First-principles data

Formula, Space group, Case, measured, Functional, Remark, Result
Sr2GaPO6, Fm-3m, -, -, PBEsol, doubtful, mean high-frequency relative permittivity 4.366; orientation-averaged phonon thermal conductivity at 300 K 7.486 W/(m·K); lattice thermal conductivity (κxx + κyy + κzz)/3 at 300 K with one isotope per element 7.515 W/(m·K); direction-averaged n(0) 2.089
chalcopyrite silver aluminium diselenide, -, -, band gap = 2.55 eV (chalcopyrite), TASK, -, calculated energy band gap 2.79 eV
AgInTe2, I-42m, -1% biaxial strain in the (110) plane, unstrained AgInTe2 (I-42d): highest zone-centre phonon = 168 cm⁻¹ (far-infrared reflectivity), PBEsol, without LO-TO splitting, top zone-centre optical mode 215 cm⁻¹
KAlC₂O₆, R-3, -, -, r²SCAN-L, -, calculated lowest direct band-gap energy E_dir 5.247 eV